TiPbTeO6 [No. 163] by r²SCAN → volume 14.1 Å³/atom
SnV4O12 [C2] by r2SCAN+U → volume 14.8 Å³/atom
Al2CdSe4 [No. 227] by r2SCAN+rVV10 → volume 22.7 Å³/atom; vs lab value: Al2CdSe4 (I-4): volume 25.20 Å³/atom (diffraction)
InMg2CuS4 [No. 121] by r²SCAN → volume 21.9 Å³/atom
Cd5Se4S [No. 160] by r²SCAN → volume 28.1 Å³/atom
W8BiBa7O32 [No. 1] by B3LYP → volume 17.5 Å³/atom
AlZn2LiSe4 [No. 121] by r²SCAN → volume 22.8 Å³/atom
Rh6Sc2P [No. 225] by r²SCAN → volume 15.2 Å³/atom